When Y₂TeSe₂ [#12] is calculated with hybrid DFT (HSE06), the mean separation ⟨d⟩ between tellurium and its 4 closest neighbors is 3.060 Å. In the lab, Cu3Sn (ε) shows a formation enthalpy of -30 kJ/mol. We ran r2SCAN+SOC on Cu₃Sn [#194] (remark: doubtful: it includes the strain energy of another functional's geometry) and found that its formation energy is 0.03 eV per atom. When Zn incorporated on the Al sublattice (site 2 of 3) in ScGa₃Al₃N₇ [#8] (1 out of 9) is calculated with DFT (LDA), the total magnetic moment per cell is 0.951 μ_B and the max. atomic spin moment ms is 0.174 μ_B. We ran hybrid DFT (HSE06) on Au incorporated on the Mg sublattice in MgYAl₄ [#164] (1 out of 6) and found that its electronic DOS in a window of about ±0.4 eV centered on the Fermi energy is 0.366 states/eV per atom. We ran BEEF-vdW on YBiO2I2 [P4mm] and found that its CBM effective mass is 0.28 mₑ. When Sn incorporated on the Al sublattice (site 1 of 2) in MgZr₁₂Al₃ [#123] (1 out of 6) is calculated with r2SCAN+rVV10, the electronic DOS in a window of about ±0.4 eV centered on the Fermi energy is 0.871 states/eV per atom. When the (10-11) surface of SrOs2O6 [P-31m] (3.4 Å film) is calculated with DFT (r2SCAN), the E_vac − E_VBM is 4.47 eV. We ran optB86b-vdW on Nb₂Ir₉Rh [#123] and found that its electronic DOS in a window of about ±0.4 eV centered on the Fermi energy is 0.820 states/eV per atom. Measurements on bulk FeB4 (Pnnm) find a band gap of 0 eV (a metal, no gap). When the (10-10) surface of FeB4 [P63/mmc] (7.4 Å film) is calculated with hybrid DFT (HSE06), the calculated band-gap energy is 0.00 eV. We ran DFT (LDA) on the (010) facet of RbKSe₅ [#8] (12.6 Å thick film) (remark: doubtful: it includes the strain energy of another functional's geometry) and found that its surface formation energy is 0.38 J/m2. We ran PET-MAD-S 1.6 (machine-learned potential) on TiMoN [#129] and found that its lowest ω_opt(Γ) (< 0 if imaginary) is 151.1 cm^-1. When Pb at a substitutional site in BC8 silicon (1 out of 64) is calculated with DFT (LDA) (remark: doubtful: it includes the strain energy of another functional's geometry), the substitution energy E_sub is 1.30 eV.